Calculated properties

With PET-MAD-S 1.6 (machine-learned potential), we obtain for Sr$_{6}$SiN$_{2}$S [P4/mmm, no. 123] an arithmetic mean of the Voigt and Reuss shear moduli of 28.56 GPa, an E$_{Hill}$ of 72.37 GPa, an elastic tensor component C$_{11}$ of 100.2 GPa, an elastic tensor component C$_{12}$ of 30.48 GPa, an elastic tensor component C$_{13}$ of 25.19 GPa and an elastic tensor component C$_{33}$ of 104.0 GPa.
Calculations on rock-salt TiC with GFN1-xTB (tight binding) yield an arithmetic mean of the Voigt and Reuss shear moduli of 140.0 GPa, an E$_{Hill}$ of 358.7 GPa, an elastic tensor component C$_{11}$ of 463.1 GPa, an elastic tensor component C$_{12}$ of 177.4 GPa, an elastic tensor component C$_{44}$ of 138.2 GPa and a Voigt-Reuss-Hill Poisson ratio ν$_{VRH}$ of 0.281. Experiment gives TiC (Fm-3m) a shear modulus of 187 GPa (single-crystal shear modulus on the glide plane), a Young's modulus of 451 GPa (NaCl type, 298 K), a C11 of 500 GPa (NaCl structure), a C12 of 113 GPa, a C44 of 178 GPa (single crystal, 298 K) and a Poisson's ratio of 0.19 (ceramic, 298 K, hot-pressed, pulse echo overlap).
With PET-OMat-S (machine-learned potential), we obtain for SrEu$_{3}$O$_{4}$ [Pm$\bar{3}$m, no. 221] an arithmetic mean of the Voigt and Reuss shear moduli of 64.05 GPa, an E$_{Hill}$ of 157.3 GPa, an elastic tensor component C$_{11}$ of 190.2 GPa, an elastic tensor component C$_{12}$ of 49.70 GPa, an elastic tensor component C$_{44}$ of 60.23 GPa and a Voigt-Reuss-Hill Poisson ratio ν$_{VRH}$ of 0.228.
With MACE-MPA-0 (machine-learned potential), we obtain for CoAgCu$_{2}$ [Cmmm, no. 65] an arithmetic mean of the Voigt and Reuss shear moduli of 48.47 GPa, an E$_{Hill}$ of 129.5 GPa, a Voigt-Reuss-Hill Poisson ratio ν$_{VRH}$ of 0.336, a longitudinal acoustic velocity (polycrystalline average) of 4.636 km/s, a transverse sound velocity v$_{t}$ of the polycrystalline aggregate of 2.306 km/s and a Debye temperature from elastic constants of 324.5 K.
With PET-OMat-S (machine-learned potential), we obtain for PbMgSSe [P4/mmm, no. 123] an arithmetic mean of the Voigt and Reuss shear moduli of 31.79 GPa, an E$_{Hill}$ of 79.66 GPa, an elastic tensor component C$_{11}$ of 98.53 GPa, an elastic tensor component C$_{12}$ of 51.64 GPa, an elastic tensor component C$_{13}$ of 16.49 GPa and an elastic tensor component C$_{33}$ of 118.2 GPa.
Calculations on ordered Hg$_{0.5}$Zn$_{0.5}$Te [R3m, no. 160] (in the CdZnTe$_{2}$ lattice) with LDA (remark: doubtful) yield an arithmetic mean of the Voigt and Reuss shear moduli of 18.04 GPa, an E$_{Hill}$ of 48.42 GPa, an elastic tensor component C$_{11}$ of 77.62 GPa, an elastic tensor component C$_{12}$ of 39.33 GPa, an elastic tensor component C$_{13}$ of 34.73 GPa and an elastic tensor component C$_{33}$ of 87.24 GPa.
Calculations on CeSnO4 [C2/c] with SevenNet-0 (machine-learned potential) yield an arithmetic mean of the Voigt and Reuss shear moduli of 60.53 GPa, an E$_{Hill}$ of 158.5 GPa, a Voigt-Reuss-Hill Poisson ratio ν$_{VRH}$ of 0.309, a longitudinal acoustic velocity (polycrystalline average) of 5.727 km/s, a transverse sound velocity v$_{t}$ of the polycrystalline aggregate of 3.011 km/s and a Debye temperature from elastic constants of 422.2 K.
Calculations on RhCuAl$_{2}$ [P2/m, no. 10] with MACE-MPA-0 (machine-learned potential) yield an arithmetic mean of the Voigt and Reuss shear moduli of 56.95 GPa, an E$_{Hill}$ of 151.0 GPa, a Voigt-Reuss-Hill Poisson ratio ν$_{VRH}$ of 0.326, a longitudinal acoustic velocity (polycrystalline average) of 5.767 km/s, a transverse sound velocity v$_{t}$ of the polycrystalline aggregate of 2.931 km/s and a Debye temperature from elastic constants of 407.7 K.
Calculations on La$_{2}$ZnSiO$_{6}$ [P4/mmm, no. 123] with SevenNet-l3i5 (machine-learned potential) yield an arithmetic mean of the Voigt and Reuss shear moduli of 77.25 GPa, an E$_{Hill}$ of 203.0 GPa, an elastic tensor component C$_{11}$ of 279.4 GPa, an elastic tensor component C$_{12}$ of 145.3 GPa, an elastic tensor component C$_{13}$ of 118.2 GPa and an elastic tensor component C$_{33}$ of 316.5 GPa.
With PBE, we obtain for luzonite Al$_{0.25}$Ga$_{0.75}$As [P$\bar{4}$3m, no. 215] an arithmetic mean of the Voigt and Reuss shear moduli of 40.63 GPa, an E$_{Hill}$ of 100.3 GPa, an elastic tensor component C$_{11}$ of 101.4 GPa, an elastic tensor component C$_{12}$ of 43.76 GPa and an elastic tensor component C$_{44}$ of 51.16 GPa.
With PBE+D3(BJ), we obtain for SnSSe [P3m1] an arithmetic mean of the Voigt and Reuss shear moduli of 21.68 GPa, an E$_{Hill}$ of 53.69 GPa, an elastic tensor component C$_{11}$ of 113.2 GPa, an elastic tensor component C$_{12}$ of 31.01 GPa and an elastic tensor component C$_{13}$ of 13.69 GPa.
Calculations on beta-Sn3N4 [P63/m] with PBEsol yield an arithmetic mean of the Voigt and Reuss shear moduli of 31.33 GPa, an E$_{Hill}$ of 86.17 GPa, an elastic tensor component C$_{11}$ of 142.9 GPa, an elastic tensor component C$_{12}$ of 108.8 GPa, an elastic tensor component C$_{13}$ of 71.50 GPa and an elastic tensor component C$_{33}$ of 257.1 GPa. When Sn3N4 (γ, spinel, Fd-3m) is measured, the shear modulus is 64 GPa (nanoindentation).